## Co2ZrGe [Fm-3m], (210) surface
r2SCAN results
surface energy per unit area: 2.18 J m⁻²

## Li₇Pt₂Bi₃ [P3̄m1, No. 164]
r²SCAN+D4 results
magnetization M: 0.00 μ_B/atom

## Li2CdGeO4 [I-42m], face: (0 0 1)
r²SCAN, with faces that a learned potential relaxed and DFT didn't results
5 nm particle formation energy from slabs optimized with a machine learning potential rather than DFT: -1.811 eV atom⁻¹

## Cu2GaAlTe4 [I-4], (102) surface
r²SCAN+rVV10 results
surface energy per unit area: 0.56 J m⁻²

## B₃AsO₆ [P2₁2₁2₁, No. 19]
r²SCAN+rVV10 results
magnetization M: 0.00 μ_B/atom

## Be3CdPo4 [I-42m]
a fit to the RPA's screening (on r²SCAN's bands) results
reciprocal screening length: 1.16 Å⁻¹

## Bi₁₆MoSb₁₅Te₄₇I [Cm, No. 8]
r²SCAN+rVV10 results
mean atomic volume: 33.9 Å^3/atom

## K₄Ti₃S₁₄ [C2/c, No. 15]
r2SCAN results
electronic dielectric permittivity ε_el (r2SCAN meta-GGA): 5.17

## Li₅CuS₃ [C2/c, No. 15]
HSE06 results
computed smallest valence-to-conduction band separation at the same k-point: 3.48 eV
density: 2.40 g cm⁻³
decomposition energy (negative if stable): 5 meV/atom

## Ti₃WSi₄As₄ [P4mm, No. 99]
r2SCAN results
magnetization M: 0.00 μ_B/atom

## Na₃Ge₃TaSi₂O₁₄ [P321, No. 150]
HSE06 results
computed smallest valence-to-conduction band separation at the same k-point: 4.93 eV
computed E_g^SOC: 4.68 eV

## K₃BaMn₂Al₂O₈ [P4̄, No. 81]
r²SCAN+U results
density: 3.74 g cm⁻³
decomposition energy (negative if stable): 74 meV/atom

## magnesium scandium selenide spinel
r2SCAN results
formation enthalpy: -1.83 eV atom⁻¹

## Sc₅Hf₂Cd₂B₁₂ [P3̄m1, No. 164]
r2SCAN results
computed energy gap: 0.00 eV

## bismuth indate [P3̄, No. 147]
vdW-DF3-opt2 results
magnetization M: 0.00 μ_B/atom

## Sn₃I₄Br₂ [Fdd2, No. 43]
r²SCAN+rVV10 results
mean atomic volume: 39.4 Å^3/atom

## GdPaZr₆O₁₆ [I4̄m2, No. 119]
HSE06 results
computed energy gap: 5.22 eV

## Na₄Pt₆Ga₇ [Im3̄m, No. 229]
r2SCAN results
formation enthalpy: -0.47 eV atom⁻¹

## Zr₂Fe₃Ni [P1, No. 1]
r2SCAN results
compression modulus: 141 GPa

## KPa₂ScP₄ [R3̄m, No. 166]
r2SCAN results
mean atomic volume: 23.9 Å^3/atom

## Sc₂MgCu₂ [P4/mbm, No. 127]
r²SCAN, harmonic results
min ω_opt(Γ) (r2SCAN, < 0 if imaginary): 49 cm⁻¹
frequency of the top phonon branch at Γ at the r2SCAN level, ignoring LO-TO splitting: 255 cm⁻¹
r2SCAN minimum phonon frequency ω_min over cell-doubling modes (< 0 if imaginary): -27 cm⁻¹
wavenumber of the largest imaginary mode at the r²SCAN level (written as negative, 0 if absent): -27 cm⁻¹
highest frequency in the r²SCAN phonon dispersion: 255 cm⁻¹

## silver tetrathiophosphate [Pmn2₁, No. 31]
HSE06 results
computed smallest valence-to-conduction band separation at the same k-point: 2.21 eV
computed E_g^SOC: 2.20 eV
density: 4.56 g cm⁻³
decomposition energy (negative if stable): -30 meV/atom
experiment: optical gap = 2.43 eV (at room temperature, by diffuse reflectance)

## In4AsP3 [I-42m], (110) surface
r²SCAN+rVV10 results
surface energy per unit area: 0.81 J m⁻²

## BeGaAsTe [P222₁, No. 17]
r²SCAN+rVV10 results
static permittivity ε_s in the screened Coulomb potential of a point charge: 10.9